Simulation summary

According to DFT-r2SCAN, a substitutional indium impurity at the iron site (In$_{\mathrm{Fe}}$) in CaMgFeH$_{6}$ in F$\bar{4}$3m, cubic (on 1 of 4 sublattice sites) (remark: doubtful) has a net spin moment of the cell of 0.927 μB and a largest spin moment on one atom of 0.263 μB.

At the revPBE level, a neutral O vacancy (next to 1 Ta and 1 Ti) in Sr2TiTaO6 in P4/mmm (30-atom cell, from the pure elements) (remark: doubtful: it includes the strain energy of another functional's geometry) shows a formation energy of 6.13 eV.

According to PBE+D3(BJ), a sheet of MoReSe4 in Cm (2 layers) has a cleavage energy of 0.61 J/m2.

According to PET-OMat-S+D3(BJ) (machine-learned potential), ordered Sn$_{0.5}$Ge$_{0.5}$S$_{2}$ in P2/m, monoclinic has a bulk modulus of 39 GPa.

At the PET-OMat-S (machine-learned potential) level, Hf substituting for Ti in TiSi3C4 in P-4m2 (1 in 4) shows a substitution energy of 0.22 eV.

At the DFT-PBEsol level, Ge$_{2}$SiN$_{4}$ in Cc, monoclinic shows a lattice constant a of 6.728 Å, a lattice constant b of 9.450 Å and a lattice constant c of 5.788 Å.

According to SevenNet-l3i5 (machine-learned potential), a neutral vacant tantalum site (Va$_{\mathrm{Ta}}$) in TaWSe$_{4}$ in P$\bar{3}$m1, trigonal (36-atom supercell, referenced to the pure elements) (remark: doubtful: it includes the strain energy of another functional's geometry) has a formation energy of 3.16 eV.

According to revPBE, a (001) thin film of PbSe (thickness ≈ 9 Å, Sr substituted for the outermost Pb) has an ionization energy of 3.99 eV.

At the DFT (LDA) level, the (110) surface of CrMnTe$_{2}$ in P4/mmm, tetragonal (film thickness 11.5 Å) shows a calculated band gap of 0.00 eV.

According to DFT-PBEsol, the (100) surface of KLiZnS$_{2}$ in I$\bar{4}$m2, tetragonal (film thickness 5.9 Å) has a surface energy of 0.70 J/m2.

At the DFT-r2SCAN level, a substitutional zirconium impurity at the titanium site (Zr$_{\mathrm{Ti}}$) (site 3 of 3) in Ti$_{4}$Nb$_{3}$Al$_{9}$ in P4/mmm, tetragonal (on 1 of 8 sublattice sites) shows a density of states within about 0.4 eV of the Fermi level of 0.575 states/eV per atom.

According to PET-OMat-S (machine-learned potential), the (110) surface of CoNiAl2 in Pmm2 (8.7 Å film) has a surface energy of 1.30 J/m2.

At the revPBE level, a neutral vacant molybdenum site (Va$_{\mathrm{Mo}}$) (site 2 of 2) in ordered W$_{0.25}$Mo$_{0.75}$C in Pmm2, orthorhombic (32-atom supercell, referenced to the pure elements) (remark: doubtful: it includes the strain energy of another functional's geometry) shows a formation energy of 5.90 eV.

At the DFT-PBE level, a substitutional silicon impurity at the aluminum site (Si$_{\mathrm{Al}}$) (site 2 of 3) in Al$_{2}$O$_{3}$ in R$\bar{3}$, rhombohedral (on 1 of 16 sublattice sites) shows a net spin moment of the cell of 0.924 μB and a largest spin moment on one atom of 0.332 μB.

According to RPBE, ZrVF$_{6}$ in I4/mmm, tetragonal has a largest spin moment on one atom of 2.628 μB.

In experiments on GaAlO3 (alloy, R-3c), the band gap is 6.45 eV (film, XPS energy-loss onset). According to HSE06@PBE, the (11-20) surface of GaAlO3 in R-3 (9.9 Å film) has a calculated band gap of 3.88 eV.

At the DFT-PBEsol level, F substituting for O (next to 4 Li and 2 Ti) in LiTiO2 in P4/mmm (1 in 16) shows a density of states within about 0.4 eV of the Fermi level of 0.332 states/eV per atom.

According to DFT-r2SCAN, a substitutional nitrogen impurity at the sulfur site (N$_{\mathrm{S}}$) in Ca$_{3}$GeS in Pnma, orthorhombic (doped with 25% nitrogen) has a lattice constant a of 7.476 Å, a lattice constant b of 10.12 Å, a lattice constant c of 6.977 Å, a mean distance from the doped site to its 6 nearest neighbours of 2.465 Å and a change in volume per atom of -4.835 %.

At the revPBE level, a substitutional lead impurity at the gallium site (Pb$_{\mathrm{Ga}}$) (site 2 of 2) in InGa$_{2}$Al$_{3}$N$_{6}$ in P1, triclinic (on 1 of 4 sublattice sites) (remark: doubtful: it includes the strain energy of another functional's geometry) shows a substitution energy of 4.63 eV.

According to DFT-PBE, NbTaSi2 in Amm2 has a lattice constant a of 7.993 Å, a lattice constant b of 3.260 Å, a lattice constant c of 4.935 Å, a density of 8.522 g/cm³, a mean distance to the nearest neighbour of 2.663 Å and a shortest distance between two atoms of 2.660 Å.

According to PET-OMat-S (machine-learned potential), the (110) surface of RuRhAl$_{2}$ in P4/mmm, tetragonal (film thickness 8.4 Å) has a surface energy of 2.05 J/m2.

According to MACE-MPA-0 (machine-learned potential), a neutral N vacancy (next to 2 Hf and 4 Zr) in HfZr3N4 in P-1 (32-atom cell, from the pure elements) has a formation energy of 3.14 eV.

At the PBE+D3(BJ) level, ordered GaTe$_{0.75}$Se$_{0.25}$ in P3m1, trigonal shows a lattice constant a of 4.008 Å, a lattice constant c of 16.46 Å, a density of 5.371 g/cm³, a mean distance to the nearest neighbour of 2.536 Å and a mean distance from Se to its 3 nearest neighbours of 2.548 Å.

At the r2SCAN+D3(BJ) level, In$_{6}$Al$_{4}$As$_{8}$SbP in P1, triclinic shows a mean electron effective mass of 0.07 m_e.